cerium monosilicide (Pnma), (010) surface, 3.8 Å film
functional: r²SCAN+SOC
largest spin moment on one atom: 0.992 μB
largest orbital moment on one atom, in size: 0.205 μB

MnTeMoO₆ (P2₁2₁2), two-dimensional (2D) nanosheet, 1 layer
functional: r²SCAN+rVV10
remark: not the ground state
largest spin moment on one atom: 4.334 μB

Ti₂VO₆ (Pnnm), (100) surface, 9.3 Å film
functional: DFT-r2SCAN
largest spin moment on one atom: 1.349 μB

Na₄NpO₅ (I4/m)
functional: MVS
largest spin moment on one atom: 1.336 μB

Rb₃Mn₂Br₇ (I4/mmm), (100) surface, 7.9 Å film
functional: DFT-HSE06
remark: not the ground state
largest spin moment on one atom: 4.670 μB

BaLaNiBiO6 (Cm), neutral O vacancy (site 3 of 4), 30-atom cell
functional: r²SCAN+rVV10
largest spin moment on one atom: 1.612 μB

HfV₂MoO₆ (R3)
functional: DFT-PBEsol
largest spin moment on one atom: 1.701 μB

wolframite-type nickel(II) molybdate
functional: DFT-PBEsol
largest spin moment on one atom: 1.456 μB
measured: NiMoO4 (C2/m): ordered moment 1.45 μB (for Ni, 1.5 K, neutron powder diffraction)